First-principles data

- Sr2TiN2Br2 in I4/mmm, at 15 GPa: DFT-PBEsol length of lattice vector a 3.975 Å, c 14.43 Å, ρ_calc 5.985 g/cm³, ⟨dNN⟩ 2.327 Å, minimum distance from Sr to its nearest neighbors 2.522 Å, maximum distance from Sr to its first-shell neighbors 2.522 Å
- BaHfSi₃O₉ in P6̄c2: DFT-r2SCAN length of lattice vector a 6.763 Å, c 10.01 Å, ρ_calc 4.556 g/cm³, ⟨dNN⟩ 1.733 Å [experimental value: a = 6.773, c = 10.005 Å (diffraction)]
- LiH₂N in I4̄, at 2 GPa: DFT-r2SCAN length of lattice vector a 4.809 Å, c 10.04 Å, ρ_calc 1.313 g/cm³, ⟨dNN⟩ 1.276 Å [experimental value: LiH2N (I-4) at ambient pressure: density = 1.178 g/cm³ (290.65 K); LiH2N (tetragonal, I-4) at ambient pressure: a = 5.01, c = 10.22 Å]
- EuClBr in Pnma: PBE+U length of lattice vector a 7.918 Å, lattice parameter b 4.614 Å, c 9.169 Å
- ordered InP₀.₂As₀.₈ in Cm: DFT-PBE length of lattice vector a 14.40 Å, lattice parameter b 4.344 Å, c 10.64 Å, ρ_calc 5.189 g/cm³, ⟨dNN⟩ 2.642 Å, interaxial angle β in the conventional cell 119.5 °
- HfSi₂N₄ in P2₁/m: DFT-PBEsol length of lattice vector a 7.837 Å, lattice parameter b 3.051 Å, c 7.897 Å, ρ_calc 5.642 g/cm³, ⟨dNN⟩ 1.780 Å, interaxial angle β in the conventional cell 115.0 °
- Sr₂ZrSnO₆ (strontium zirconium tin oxide) in C2/m, +0.75% biaxial strain in the (001) plane: DFT-PBE length of lattice vector a 10.14 Å, lattice parameter b 5.875 Å, c 5.841 Å, ρ_calc 5.660 g/cm³, ⟨dNN⟩ 2.184 Å, minimum distance from Sn to its nearest neighbors 2.094 Å
- ordered W₀.₅Mo₀.₅Se₂ in P3̄m1: PBE+D3(BJ) length of lattice vector a 3.279 Å, c 25.51 Å, ρ_calc 8.326 g/cm³, ⟨dNN⟩ 2.532 Å
- MgFeO2 in R-3m, +1.6% biaxial strain in the (0001) plane: DFT-PBEsol length of lattice vector a 3.002 Å, c 14.83 Å, ρ_calc 4.827 g/cm³, ⟨dNN⟩ 2.113 Å, minimum distance from Mg to its nearest neighbors 2.096 Å, maximum distance from Mg to its first-shell neighbors 2.096 Å
- CsCu₃S₂ (cesium copper sulfide) in P3̄m1: DFT-PBE length of lattice vector a 5.414 Å, ρ_calc 3.755 g/cm³, ⟨dNN⟩ 2.421 Å
- ordered AlP₀.₅As₀.₅ in Cc: DFT-PBEsol length of lattice vector a 13.65 Å, lattice parameter b 7.884 Å, c 6.825 Å, ρ_calc 3.066 g/cm³, ⟨dNN⟩ 2.392 Å, interaxial angle β in the conventional cell 109.5 °
- ordered Sc₀.₅Al₀.₅N in I4₁/amd, +1.6% biaxial strain in the (001) plane: DFT-PBEsol length of lattice vector a 4.419 Å, c 8.284 Å, ρ_calc 4.104 g/cm³, ⟨dNN⟩ 2.023 Å, minimum distance from N to its nearest neighbors 1.976 Å, maximum distance from N to its first-shell neighbors 2.212 Å
- olivine LiFePO₄: DFT-PBE (remark: not the ground state) length of lattice vector a 10.41 Å, lattice parameter b 6.036 Å, c 4.733 Å, ρ_calc 3.522 g/cm³, ⟨dNN⟩ 1.705 Å, minimum distance from Fe to its nearest neighbors 2.058 Å [experimental value: a = 10.336, b = 6.006, c = 4.693 Å (293 K, diffraction, on the paper's own axes), density = 3.6 g/cm³ (olivine, theoretical (X-ray) density)]
- ReMoO6 in P4212: DFT-PBEsol length of lattice vector a 5.323 Å, c 7.602 Å, ρ_calc 5.830 g/cm³, ⟨dNN⟩ 1.857 Å, minimum distance from Re to its nearest neighbors 1.814 Å, maximum distance from Re to its first-shell neighbors 1.935 Å
- Ca₂RuMnO₆ (calcium ruthenium manganese oxide) in P2₁/c: PBE+U length of lattice vector a 5.447 Å, lattice parameter b 5.623 Å, c 9.260 Å, interaxial angle β in the conventional cell 125.4 °
- intermetallic CoAu₂Ag in Pmm2: DFT-PBE length of lattice vector a 2.783 Å, lattice parameter b 4.614 Å, c 5.122 Å, ρ_calc 14.15 g/cm³, ⟨dNN⟩ 2.783 Å, minimum distance from Ag to its nearest neighbors 2.783 Å